Calculated properties

1. Cs2LaLuS4 [C2/m]: HSE06@PBE calculated energy band gap 3.2 eV
2. Al2As3GaIn3P3 [No. 8], [001] axis strained uniaxially by -2%: HSE06@PBE calculated energy band gap 1.8 eV
3. Ti4Ru5Ni [P4/mmm]: r2SCAN calculated energy band gap 0.0 eV
4. RhTe2 [Pa-3]: HSE06 calculated energy band gap 0.0 eV [experiment: band gap = 0 eV (pyrite type, a metal, no gap)]
5. O2Ti-II [No. 60], -3% biaxial strain parallel to (010): mBJ calculated energy band gap 3.4 eV [experiment: O2Ti (Pbcn): optical gap = 3.18 eV (nanostructure, roughly, taken as an indirect gap, at an unstated temperature, by EELS and diffuse reflectance, on a nanocrystalline powder)]
6. Li2O [No. 224]: LDA calculated energy band gap 2.8 eV [experiment: Li2O (Fm-3m): band gap = 8.0 eV]
7. MnNiTe4Zn2 [No. 25]: PBE (remark: doubtful) calculated energy band gap 0.0 eV
8. CuS [No. 131], +3% biaxial strain parallel to (001): revPBE calculated energy band gap 0.0 eV
9. Al3O6Sc [No. 148], lattice parameters set to GaAl3O6 values: PBEsol calculated energy band gap 5.3 eV
10. AsO6PbSb [No. 163], +2.4% biaxial strain parallel to (0001): HSE06@PBE calculated energy band gap 2.7 eV
11. HfO6Sc2Sr [No. 44]: HSEsol calculated energy band gap 5.5 eV
12. Ge2CO6 [C2], on the lattice of Si2CO6: LDA calculated energy band gap 4.4 eV